rev-vdW-DF2 gives sudovikovite (platinum diselenide) (+0.75% biaxial strain in the (0001) plane) (remark: without LO-TO splitting) a maximum zone-center phonon frequency (no LO-TO splitting) of 211 1/cm. PET-OMat-S (machine-learned potential) gives Se1 Sn3 Te6 Zn4 (C2/m) a ΔH_f of -0.24 eV/atom. r2SCAN predicts that Ti (Pm-3n) has a DOS near E_F (about ±0.2 eV) of 1.442 states/eV per atom, a spin polarization P close to the Fermi level of -31.74 % and a largest local magnetic moment (spin contribution) of 0.794 μ_B. PBEsol predicts that rutile manganese difluoride has a mean atomic volume of 13.1 Å3/atom. Measurements on it find a volume of 13.10 Å³/atom (diffraction). WC gives ordered Mg3Si0.5Ge1.5 (Cm) (remark: doubtful: it includes the strain energy of another functional's geometry) an energy relative to the ordered Amm2 structure of 0.177 meV per atom. r2SCAN predicts that In6 S2 Te7 (C2/m) has a ΔH_f of -0.43 eV/atom. AM05 gives the Pd-Sn compound Pd2Sn3 (P6_3/mmc) (-4.5% biaxial strain in the (10-10) plane) a DOS near E_F (about ±0.2 eV) of 0.318 states/eV per atom. LDA predicts that the vanadium gold aluminum carbide V4AuAlC2 (P-6m2) has a ΔH_f of -0.52 eV/atom. PBEsol gives HfNi2Si2 (I4/mmm) (-0.5% uniaxial strain along [110]) a mean atomic volume of 13.2 Å3/atom. rVV10 gives C7H8Se (P2_1) (at 1 GPa) a mean atomic volume of 9.8 Å3/atom. HSE06 predicts that ZrGeO4 (zirconium germanate) (I4_1/amd) has a calculated minimum direct band gap of 6.367 eV. HSE06+D3 gives Br2 Hf1 S2 (C2/m) (+3% biaxial strain in the (001) plane) (remark: doubtful: two programs disagree under rev-vdW-DF2) a total energy per atom referenced to zero strain of 12.50 meV per atom.